WZ indium(III) phosphide / rSCAN / theoretical bandgap energy 1.09 eV [expt.: InP (P63mc): band gap = 1.42 eV (nanostructure, 300 K, photoluminescence)]
Ta7NbC2N2 in Pm, No. 6, -1.2% biaxial strain in the (010) plane / PBEsol / theoretical bandgap energy 0.00 eV